[DFT (LDA)] PbSi3CGe3 in Cm, (010) surface, 3.8 Å film: work function = 5.1 eV
[DFT-PBEsol] ZrBeSi (zirconium beryllium silicide) in P6₃/mmc, No. 194, (112̄0) facet, thickness t = 5.6 Å: work function = 4.4 eV
[DFT-PBEsol] intermetallic NbCoPb(1 1 0) surface in F4̄3m, No. 216, thickness t = 6.3 Å: work function = 4.3 eV
[DFT-PBE] Nb2AsP in Imm2, (010) surface, 5.1 Å film: work function = 4.4 eV
[DFT-r2SCAN] nickel monosilicide, (001)-cut slab, ≈11 Å thick, Ni → Ti substitution at the outermost Ni sites: work function = 4.0 eV
[DFT-PBEsol] rock-salt VC in Fm-3m, (001) surface, 10.3 Å film: work function = 4.3 eV [experiment: VC (Fm-3m): work function 3.85 eV (298 K)]
[DFT-r2SCAN] Rb2OsBr6 in Fm-3m, (111) surface, 11.9 Å film: work function = 5.1 eV
[DFT-PBEsol] palladium(1 1 1) surface, thickness t = 9.0 Å: work function = 5.4 eV [experiment: work function 5.55 eV ((111) face)]
[optB88-vdW] 6R-tantalum disulfide, nanosheet, 2-layer (remark: doubtful): work function = 6.2 eV [experiment: TaS2 (P63/mmc): work function 5.6 eV]
[PBE+D3(BJ)] 1T-vanadium ditelluride, nanosheet, number of layers: 1: work function = 4.5 eV [experiment: VTe2 (P-3m1): work function 4.7 eV (film, 1 layer, (001) face, 300 K, synchrotron photoemission)]
[r2SCAN+rVV10] Co3NiSi2 in P21/m, (010) surface, 3.7 Å film: work function = 5.0 eV
[DFT-PBEsol] TiNbSi₂ (titanium niobium silicide) in Immm, No. 71, (0 1 0) facet, thickness t = 6.7 Å: work function = 3.9 eV
[DFT-r2SCAN] palladium ditelluride(0 0 1) surface in Pa3̄, No. 205, thickness t = 16.9 Å (remark: doubtful: the k-mesh, or the interpolation on it, may be too coarse): work function = 4.8 eV
[DFT (LDA)] ordered Ta₀.₅Nb₀.₅Sb(0 1 0) surface in Imm2, No. 44, thickness t = 7.5 Å: work function = 4.7 eV
[DFT-PBE] petříčekite (copper diselenide), (1 1 0) facet, thickness t = 7.9 Å: work function = 5.1 eV
[DFT-PBEsol] intermetallic IrPd₃(0 1 0) surface in P2₁/m, No. 11, thickness t = 5.8 Å: work function = 5.3 eV